Computed values

Crystal, Space group, System, Theory, Remark, Result, experiment
NbO2, I41/amd, -1% equibiaxial strain in (001), PBE, -, average volume per atom 11.8 Å3/atom, unstrained NbO2 (I41/a): volume = 11.71 Å³/atom (diffraction)
YZrCl2, -, "free-standing 2D crystal, under an in-plane biaxial strain of +3.6%", PET-MAD-S 1.6 (machine-learned potential), -, lowest q = 0 optical phonon frequency ν_opt (minus sign if imaginary) 70.62 1/cm, -
TiSnS2Se2, -, free-standing 2D crystal, PBE, doubtful, CBM depth below vacuum 5.29 eV, -
Mn2InB2, Cmmm, -, PBE, -, average volume per atom 10.6 Å3/atom, -
Sr2HfRuO6, C2/m, +1.5% equibiaxial strain in (001), vdW-DF-cx, -, magnetization M 0.20 μB per atom, -
α-quartz SiO2, P3121, +1.5% biaxial strain in the (0001) plane, PBE, -, CBM effective mass 0.50 m_e, "SiO2 (amorphous): electron mass = 0.5 m_e (film, tunnelling effective mass, thermally grown thin oxide, Fowler-Nordheim tunnelling)"
SnPbHf2O6, Amm2, -, r2SCAN, -, average volume per atom 14.3 Å3/atom, -
GeSiO3, Pm-3m, -, PBE, -, computed band gap 2.52 eV, -
SrZrPt2Bi2, R3m, +0.75% equibiaxial strain in (0001), RPBE, -, density of electronic states g(E) within roughly 0.2 eV on either side of the Fermi level 0.106 states/eV per atom, -
Zn5Hg2SeTe6, Imm2, -, PBE+D4, -, CBM effective mass 0.04 m_e, -
SnWO5, Cc, at 2 GPa, HSE06@PBE, -, computed smallest direct gap 3.480 eV, -
Cs2MnTe2, Ibam, "uniaxial strain ∥ [010]: -4.5%, transverse dimensions constant", HSE06, -, magnetization M 1.00 μB per atom, -
CrAsS4, -, sheet, SCAN, not the ground state, largest on-site spin moment 2.909 Bohr magnetons, -
CaMg9Co2, P6/mmm, "ε_[1-100] = -0.8%, uniaxial", PBEsol, -, density of electronic states g(E) within roughly 0.4 eV on either side of the Fermi level 0.707 states/eV per atom; strain energy per atom 0.156 meV atom⁻¹; stress along the uniaxial loading direction (positive for tension) -0.272 GPa, -
ordered Sr1.5Ca1.5AuZn0.5Hg0.5, Amm2, +2.4% equibiaxial strain in (001), PBEsol, doubtful, density of electronic states g(E) within roughly 0.2 eV on either side of the Fermi level 0.624 states/eV per atom, -
zinc-blende GaN, F-43m, "ε_[111] = +2.25%, uniaxial", PBE, -, lowest q = 0 optical phonon frequency ν_opt (minus sign if imaginary) 487.1 1/cm; mean high-frequency relative permittivity 6.289; directionally averaged long-wavelength refractive index 2.508, "unstrained GaN (zincblende, F-43m): electronic permittivity = 5.3 (300 K), refractive index = 2.25 (at 1550 nm)"
PdAs2, C2/c, -, LDA, -, CBM effective mass 0.20 m_e, -
Ag3Cu3Sn2, Pm, "biaxially strained by +3% in the (001) plane, cell otherwise fixed", PBEsol, -, average nearest-neighbor distance 2.755 Å; shortest Sn nearest-neighbour distance 2.749 Å; longest Sn–neighbour distance in the first coordination sphere 3.089 Å, -
ordered SnS0.5Se1.5, P2/m, +2.4% equibiaxial strain in (001), HSE06@PBE, doubtful, computed smallest direct gap 1.047 eV, -
Co3Sn2Te2, R-3m, -, PBEsol, -, ΔEf -0.02 eV atom⁻¹, -
TiHfCN, R-3m, "ε_[11-20] = +2%, uniaxial", PET-OMAD-S (machine-learned potential), -, average volume per atom 10.9 Å3/atom, -
HfGeSi2O8, I-4m2, same cell size and shape as HfSnSi2O8, PBE, -, computed band gap 0.90 eV, -
TiAlAs2, P-4m2, -, TPSS, -, magnetization M 0.25 μB per atom, -
Ni3Al, P4/mmm, same cell size and shape as Cu3Al, LDA, -, density of electronic states g(E) within roughly 0.2 eV on either side of the Fermi level 0.988 states/eV per atom; mean Fermi velocity ⟨vF⟩ 2.199 10⁵ m/s; spin polarization around the Fermi energy -48.51 %; largest on-site spin moment 0.240 Bohr magnetons, "unstrained Ni3Al (cubic Cu3Au type (L1_2), Pm-3m): ordered moment = 0.075 μB (for Ni, magnetisation)"
CrGe2S3, Immm, "ε_[001] = +1.2%, uniaxial", PBEsol, -, average volume per atom 17.8 Å3/atom, -
AgMnNbO4, P4122, -, PBE+U, -, largest on-site spin moment 4.590 Bohr magnetons, -
Ga2NP, P3m1, -, LDA, without LO-TO splitting, highest Γ-point phonon frequency 579 1/cm, -
ordered Al0.2Ga0.8P0.2As0.8, Cm, -, GFN1-xTB (tight binding), -, bulk modulus 57 GPa, -
ordered In0.375Ga0.375Al0.25N, Cm, -1.5% equibiaxial strain in (100), PBE, -, hole effective mass mh* harmonically averaged over directions 0.411 m_e; strain energy per atom 5.985 meV atom⁻¹; mean in-plane stress (negative in compression) -5.033 GPa, -
SrPtSb, P-6m2, +1.5% biaxial strain in the (0001) plane, PBE+SOC, -, density of electronic states g(E) within roughly 0.2 eV on either side of the Fermi level 0.488 states/eV per atom; mean Fermi velocity ⟨vF⟩ 5.793 10⁵ m/s, -
ordered Sc0.25Ga0.25Al0.5N, Pm, "ε_[010] = +2.25%, uniaxial", HSE06, -, computed band gap 4.30 eV, -
NiCu4Sn, P63mc, -, PBE, -, largest on-site spin moment 0.000 Bohr magnetons, -